* M-YTaO4 (C2/c): DFT-HSE06 calculated Eg^dir 5.91 eV; vs experimental value: band gap = 5.0 eV (transmittance)
* CaNbO4 (P-1): DFT-HSE06 calculated Eg^dir 4.79 eV, calculated band gap with SOC 4.74 eV, D_calc 3.86 g cm⁻³, formation energy with respect to competing phases 54 meV atom⁻¹
* CdInSbTe (R3m): HSEsol calculated Eg^dir 0.82 eV, calculated band gap with SOC 0.54 eV, D_calc 5.82 g cm⁻³, formation energy with respect to competing phases 19 meV atom⁻¹
* In1 Mg2 O6 Sb1 (R3): DFT-HSE06 calculated Eg^dir 4.17 eV
* calcium gallium iodide (CaGa₂I₆) (R3): DFT-HSE06 calculated Eg^dir 3.44 eV
* B2 O6 Pb2 Sr1 (P3̄): DFT-HSE06 calculated Eg^dir 4.51 eV
* As1 K1 O3 (P2₁2₁2₁): HSE06+D3 calculated Eg^dir 5.61 eV, D_calc 3.18 g cm⁻³, formation energy with respect to competing phases 15 meV atom⁻¹
* strontium lutetium oxide (Sr₃Lu₄O₉) (R32): DFT-HSE06 calculated Eg^dir 4.73 eV
* magnesium zirconium oxide (MgZrO₃) (R3c): DFT-HSE06 calculated Eg^dir 6.45 eV
* lead sulfide (PbS₂) (P3̄m1): HSE06+D3 calculated Eg^dir 1.01 eV, D_calc 6.58 g cm⁻³, formation energy with respect to competing phases 392 meV atom⁻¹
* CdTeI (C2/m): DFT-HSE06 calculated Eg^dir 2.07 eV
* Ga3 Ge2 O14 Sr3 Ta1 (P321): DFT-HSE06 calculated Eg^dir 5.45 eV, calculated band gap with SOC 5.37 eV, D_calc 5.41 g cm⁻³, formation energy with respect to competing phases -12 meV atom⁻¹
* 4H-SnS₂ (P6₃mc): HSE06+D3 calculated Eg^dir 2.37 eV, D_calc 4.64 g cm⁻³, formation energy with respect to competing phases -81 meV atom⁻¹; vs experimental value: SnS2 (P-3m1): smallest direct gap = 2.88 eV (optical measurement); SnS2 (hexagonal, P-3m1): density = 4.5 g/cm³
* bismuth iridium oxide (Bi₆IrO₁₂) (R3̄): DFT-r2SCAN calculated Eg^dir 0.72 eV
* thallium palladium fluoride (TlPdF₆) (P1̄): DFT-HSE06 calculated Eg^dir 2.36 eV
* ordered Mg₀.₅Zn₀.₅Se₀.₅S₀.₅ (P3m1): DFT-HSE06 calculated Eg^dir 3.09 eV, calculated band gap with SOC 2.96 eV
* double perovskite Ca₂InTaO₆: r²SCANh calculated Eg^dir 5.73 eV, calculated band gap with SOC 5.50 eV, D_calc 6.32 g cm⁻³, formation energy with respect to competing phases -14 meV atom⁻¹
* ordered Cd₀.₅Zn₀.₅GeP₂ (I4̄): DFT-HSE06 calculated Eg^dir 1.96 eV, calculated band gap with SOC 1.85 eV
* Al1 As1 S1 Zn1 (R3m): HSE06+D3 calculated Eg^dir 2.34 eV, D_calc 4.00 g cm⁻³, formation energy with respect to competing phases 3 meV atom⁻¹
* Ge1 In1 Te3 (P3̄1m): DFT-HSE06 calculated Eg^dir 1.12 eV
* magnesium cadmium telluride (MgCd₂Te₃) (Cc): HSEsol calculated Eg^dir 2.07 eV, calculated band gap with SOC 1.78 eV, D_calc 5.19 g cm⁻³, formation energy with respect to competing phases 2 meV atom⁻¹
* zinc-blende GaN: DFT-HSE06 calculated Eg^dir 3.00 eV; vs experimental value: band gap = 3.3 eV (zincblende, 0 K)
* magnesium vanadium oxide (MgV₂O₆) (P1̄): r²SCAN+U calculated Eg^dir 2.85 eV
* Cd4Te3Se (Pmm2): HSEsol calculated Eg^dir 1.31 eV, calculated band gap with SOC 1.06 eV, D_calc 5.84 g cm⁻³, formation energy with respect to competing phases 9 meV atom⁻¹